Computed values

CaSn2Br6 (R-3m) by r2SCAN+rVV10 → mean electron effective mass 0.44 electron masses
antiperovskite Ca3SnO (Pm-3m) by HSE06 → calculated band gap 0.38 eV
Al3B2N5 (R3m) by PBEsol (remark: without LO-TO splitting) → highest zone-center phonon frequency 1168 cm⁻¹
Mg3BeP2N6 (P1) by PBEsol → hole mass (harmonic mean over directions) 1.255 m_e, shear modulus (Hill average) 97.14 GPa, Young's modulus (Hill average) 245.2 GPa, highest zone-centre vibration of the computed cell 1051 cm⁻¹, energy of mixing from Mg2PN3 and Be2PN3 in the Cmc21 structure 38.54 meV/atom, Poisson's ratio (Hill average) 0.262
ZnO (P42/mnm) by DD-r2SCANH → calculated band gap 3.40 eV [observed: ZnO (P63mc): band gap = 3.4 eV]
IrNi7 (Fm-3m) by PET-OMat-S (machine-learned potential) → volume 11.4 Å³ per atom
K3Cu3P2 (R-3m) by B3LYP → calculated smallest direct gap 2.672 eV
BaPdO3 (P6_3mc) by r2SCAN → mean electron effective mass 1.46 electron masses
Zr6ScGa2C3 (C2/m) by MACE-MPA-0 (machine-learned potential) → lowest optical phonon at the zone centre (negative if imaginary) -36.60 cm⁻¹
BaPtTe (I41md) by r2SCAN+SOC → formation energy -1.24 eV per atom
NbCo2Cu (Immm) by PBEsol → volume 12.0 Å³ per atom
theta-Al2O3, ε_[010] = -0.5%, uniaxial by PBEsol → calculated band gap 4.57 eV [observed: unstrained Al2O3 (θ, C2/m): band gap = 7.4 eV]
Sc2N (P63mc) by HSE06 → elastic constant C33 212.0 GPa, elastic constant C44 37.40 GPa, Poisson's ratio (Hill average) 0.266, longitudinal speed of sound in a polycrystal 7.312 km/s, transverse speed of sound in a polycrystal 4.126 km/s, elastic Debye temperature 542.8 K
Ir2Pt (Immm) by LDA → volume 14.2 Å³ per atom
BeCd3Se2Te2 (Pmm2), in the unit cell of BeHg3Se2Te2 by PBEsol → lowest optical phonon at the zone centre (negative if imaginary) 30.41 cm⁻¹
Bi2O3 (R-3c) by SCAN+rVV10 → calculated smallest direct gap 2.814 eV [observed: Bi2O3 (β, tetragonal, P-421c): band gap = 2.58 eV]
Mo4CuAl3 (P3m1), in the unit cell of Ti4CuAl3 by HISS+SOC → density of states within about 0.2 eV of the Fermi level 0.553 states/eV per atom
MgHfAg4 (Cmmm) by PET-OMAD-S (machine-learned potential) → volume 17.6 Å³ per atom
BeZnS2 (Pmc2_1) by PBEsol+U → hole mass (harmonic mean over directions) 0.601 m_e
Li7TaO6 (R3), -0.75% biaxial strain in the (11-20) plane by PBEsol → calculated band gap 4.47 eV
CaP2 (P2_1/m), in the unit cell of CaAs2 by HSE06 → calculated band gap 0.00 eV
AgTlS (Pnma) by PBEsol → bulk modulus 31 GPa
V6WSi (Pm-3) by HSE12 → calculated band gap 0.00 eV
WCuAl2 (I4/mmm) by MACE-MPA-0 (machine-learned potential) → formation energy 0.00 eV per atom